At the DFT (PBEsol) level, tetragonal Mg₂ScPb in P4/mmm (same cell size and shape as Mg₂ScSn) shows a DOS within ~0.2 eV of E_F of 0.390 states/eV per atom and an average electron speed at the Fermi level of 6.137 10⁵ m/s.
In experiments on MgS (Fm-3m), the volume is 17.61 Å³/atom (diffraction). According to PET-OMAD-S (machine-learned potential), MgS in F-43m has a cell volume per atom of 22.5 Å³ per atom.
At the rSCAN level, orthorhombic ordered Al₀.₅In₀.₅P₀.₇₅Sb₀.₂₅ in Pmm2 (remark: doubtful: it includes the strain energy of another functional's geometry) shows a heat of formation of -0.44 eV/atom.
At the HSE06 hybrid DFT level, monoclinic ordered Lu₂Te₁.₅S₁.₅ in Pm shows a mass density of 6.655 g/cm³, an avg. NN distance r_NN of 2.736 Å, an a of 7.056 Å, a b of 4.083 Å, a lattice constant c of 10.60 Å and a lattice parameter β (conventional cell) of 105.6 °.
At the WC level, tetragonal Ag₂LaSi₂ in P4/mmm shows a heat of formation of -0.46 eV/atom.
When CuRhO2 (R-3m) is measured, the optical gap is 1.9 eV (roughly, at an unstated temperature, by diffuse reflectance, on a powder). According to HSE06 hybrid DFT, hexagonal CuRhO₂ in P6₃/mmc has a calculated E_gap of 2.27 eV.
At the DFT (PBEsol) level, SrZnC2O6 in R-3 (+1.5% biaxial strain in the (10-10) plane) shows an energy difference ΔE with respect to the unstrained lattice of 1.919 meV per atom and a mean in-plane stress σ_∥ (positive = tensile) of 1.768 GPa.
At the optB88-vdW level, Mg2GeSiN4 in I-4 shows a heat of formation of -1.14 eV/atom.
At the HSE06 hybrid DFT level, rhombohedral BeCd₄SSe₄ in R3m shows a θ_D from the mean sound velocity of 207.6 K.
According to DFT-LDA, monoclinic WVGeSi₃ in Cm (remark: doubtful: it includes the strain energy of another functional's geometry) has a heat of formation of -0.38 eV/atom.
At the HSE06 hybrid DFT level, Sr6SeTe3S2 in C2 (on the lattice of Ca6SeTe3S2) shows a calculated E_g^dir of 2.555 eV.
According to r2SCAN meta-GGA, trigonal NaLiMgSe₂ in P3m1 has a mass density of 3.177 g/cm³, an avg. NN distance r_NN of 2.629 Å, an a of 4.250 Å, a lattice constant c of 7.089 Å and a mean distance between the Se site and its first-shell neighbors of 2.752 Å.